First-principles data

1. Hf2SnSe6 (P-3m1, trigonal), +1.5% (0001) biaxial strain, out-of-plane dimension fixed: HSE06+D3 calculated minimum vertical band gap 1.888 eV, elastic strain energy 4.841 meV per atom, half-trace of the in-plane stress tensor (compression negative) 1.997 GPa
2. AgAlSiSe4 (I-4, tetragonal), uniaxial strain ε = -1% along [001]: PBEsol volume per atom 23.7 Å^3/atom
3. K2H6GeO6 (R-3, rhombohedral): HSE06 calculated minimum vertical band gap 6.245 eV
4. Al6PAs2Sb3 (P3m1, trigonal), +1.5% (0001) biaxial strain: PBEsol (remark: without LO-TO splitting) highest optical phonon frequency at Γ 413 cm^-1
5. GaSbTeO6 (P312, trigonal): PBEsol (remark: doubtful) low-frequency dielectric constant 18.8
6. BaSrMo2O8 (Pm, monoclinic), -0.8% (100) biaxial strain: PBEsol volume per atom 15.9 Å^3/atom
7. CdSnSSe (R-3m): r2SCAN volume per atom 23.8 Å^3/atom
8. orthorhombic FeS2, +1.5% (001) biaxial strain, out-of-plane dimension fixed: r2SCAN elastic strain energy 6.996 meV per atom, half-trace of the in-plane stress tensor (compression negative) 5.589 GPa
9. Heusler TiCo2Sn: PBEsol lowest optical phonon frequency at Γ (imaginary shown as negative) 201.2 cm^-1
10. CeCuGe (P63/mmc, hexagonal), +1.6% (0001) biaxial strain, out-of-plane dimension fixed: PBEsol density of states within about 0.2 eV of the Fermi energy 2.643 states/eV per atom, spin polarization near EF 79.44 %, largest single-site spin moment (m_max) 0.715 μB, elastic strain energy 7.247 meV per atom, half-trace of the in-plane stress tensor (compression negative) 3.448 GPa; vs experiment: unstrained CeCuGe (P63/mmc): ordered moment = 1.11 μB (for Ce, 1.5 K, neutron powder diffraction)
11. Mg3CdHg2Te6 (C2/m, monoclinic): PBEsol (remark: doubtful) low-frequency dielectric constant 11.4
12. Ca3PN3 (P4/mmm, tetragonal), lattice parameters set to Ca3BN3 values: r2SCAN (remark: without LO-TO splitting) highest optical phonon frequency at Γ 1106 cm^-1
13. RbAg3Se2 (P-3m1), on the lattice of CsAg3Se2: r²SCAN+D3(BJ) calculated band gap 2.12 eV
14. YScHf (I4mm, tetragonal): PBEsol lowest optical phonon frequency at Γ (imaginary shown as negative) 95.00 cm^-1, basal-plane resistivity due to electron-phonon scattering at room temperature 83.74 uOhm cm, phonon contribution to the c-axis resistivity at room temperature 144.8 uOhm cm, electron-phonon mass enhancement parameter λ 0.965, electron mean free path λ (300 K) 1.586 nm
15. rocksalt BaTe (Fm-3m, cubic), -1.5% (110) biaxial strain: PBEsol volume per atom 41.2 Å^3/atom; vs experiment: unstrained BaTe (Fm-3m): volume = 42.62 Å³/atom (diffraction)
16. Y3Au2In (P4/mmm, tetragonal), +1% (100) biaxial strain: r2SCAN lowest optical phonon frequency at Γ (imaginary shown as negative) 42.29 cm^-1
17. Hf3BN2 (Immm): PBEsol density of states within about 0.2 eV of the Fermi energy 0.237 states/eV per atom
18. Ti3Al (I4/mmm): PET-OMAD-S (machine-learned potential) volume per atom 16.2 Å^3/atom; vs experiment: Ti3Al (P63/mmc): volume = 16.72 Å³/atom (300 K, diffraction)
19. K2MgSiS4 (I-42m, tetragonal): r2SCAN volume per atom 23.5 Å^3/atom
20. Mg3ZnO4 (Pm-3m, cubic), 20 GPa: r2SCAN unit cell dimension a 4.089 Å, calculated density 4.912 g/cm3, avg. NN distance rNN 2.045 Å, shortest Mg–neighbor distance in the first coordination shell 2.045 Å, distance from magnesium to the furthest atom in its first coordination sphere 2.045 Å, ΔV/V -8.908 %
21. Mo3Cr (Immm), +1% biaxial strain in the (001) plane: PBEsol (remark: without LO-TO splitting) highest optical phonon frequency at Γ 285 cm^-1
22. ScIn3 (Fm-3m, cubic): BEEF-vdW volume per atom 25.8 Å^3/atom; vs experiment: ScIn3 (Pm-3m): volume = 22.18 Å³/atom (diffraction)
23. Ag2Rh5 (I4/mmm, tetragonal): PET-MAD-S 1.6 (machine-learned potential) bulk elastic modulus 176 GPa
24. NbCoP (P-62m, hexagonal): MACE-MPA-0 (machine-learned potential) volume per atom 12.8 Å^3/atom
25. Ta3Au (P4/mmm, tetragonal): r2SCAN calculated density 17.26 g/cm3, avg. NN distance rNN 2.838 Å, unit cell dimension a 3.375 Å, lattice constant c 6.249 Å, avg. NN distance at the Ta site (14 neighbors) 3.035 Å
26. Li2MgZnSb2 (P-4m2, tetragonal): PET-OMat-S (machine-learned potential) volume per atom 23.4 Å^3/atom
27. Ca5S4Se (I4/mmm, tetragonal): PBEsol volume per atom 23.0 Å^3/atom
28. CuSi (Immm, orthorhombic): GAM volume per atom 13.5 Å^3/atom
29. IrAl (P3m1, trigonal), lattice parameters set to NiAl values: PBEsol electron-phonon resistivity at 300 K 13.9 uOhm cm
30. YBaCuFeO5 (P4mm), +1% uniaxial strain along [001]: PBEsol (remark: not the ground state; without LO-TO splitting) highest optical phonon frequency at Γ 592 cm^-1; vs experiment: unstrained YBaCuFeO5 (alloy, P4/mmm): highest zone-centre phonon = 675 cm⁻¹ (300 K, Raman)
31. Sn7STe6 (R-3m): PBEsol elastic stiffness constant C44 50.00 GPa, Poisson's ratio (Hill) 0.248, aggregate compressional wave velocity VP 3.683 km s⁻¹, polycrystalline transverse sound velocity 2.131 km s⁻¹, Debye temperature derived from elastic moduli 227.0 K
32. CaAuZn3 (I4mm): WC bulk elastic modulus 77 GPa